crystal; symmetry; theory; atomic volume [Å3/atom]; experiment
Zn4Te2SSe; Amm2, orthorhombic; Stillinger-Weber (force field); 24.9; -
wolframite-type ScNbO4; P2/c; SevenNet-0+D3(BJ) (machine-learned potential); 11.8; -
TaNbW2Se3S5; Pm, monoclinic; r2SCAN+D3(BJ); 19.7; -
WMoGe4; Cmme; PBEsol; 14.9; -
Fe8Co4NiPd3; Pmm2, orthorhombic; PET-OMat-S (machine-learned potential); 12.3; -
Pb4TeS3; Pm-3m, cubic; MACE-MPA-0 (machine-learned potential); 29.6; -
Nb3N5; Cmcm, orthorhombic; PBEsol; 12.6; -
AgFeAs; P4/nmm, tetragonal; MACE-MPA-0 (machine-learned potential); 15.4; -
B2 BeNi; -; r2SCAN+rVV10; 8.6; -
ScInN2; P3m1, trigonal; PBEsol; 14.8; -
CrB-type SrSi; Cmcm, orthorhombic; PET-OMAD-S (machine-learned potential); 26.7; volume 27.64 Å³/atom (diffraction)
L12 Pt3Cd; -; r2SCAN; 16.1; -
zinc-blende CdSe; F-43m; PBE; 29.8; CdSe (P63mc): volume 28.05 Å³/atom (diffraction)
HfZrTi4N6; Pm, monoclinic; PBEsol; 10.1; -
CsRb3I2Br2; I4/mmm, tetragonal; PBE; 50.5; -
GaAl3O6; Pm, monoclinic; MACE-MPA-0 (machine-learned potential); 9.7; -
M′-type NdTaO4; -; SevenNet-l3i5 (machine-learned potential); 13.5; NdTaO4 (C2/c): volume 13.06 Å³/atom (diffraction)
MgAgN; Pnma; PBEsol; 12.9; -
B3C6P2N; P1; PBEsol; 7.4; -
Zn3S2Se; P3m1; PBE+D3; 20.6; -
Y2ZnSe4 spinel; -; PBEsol; 26.1; -
Ba3SiO5; I4/mcm, tetragonal; SevenNet-l3i5 (machine-learned potential); 17.3; volume 16.62 Å³/atom (diffraction)
Na7LiSe4; P-43m, cubic; MACE-MPA-0 (machine-learned potential); 25.9; -
TiSn3S7Se; Cm, monoclinic; r2SCAN+D3(BJ); 22.7; -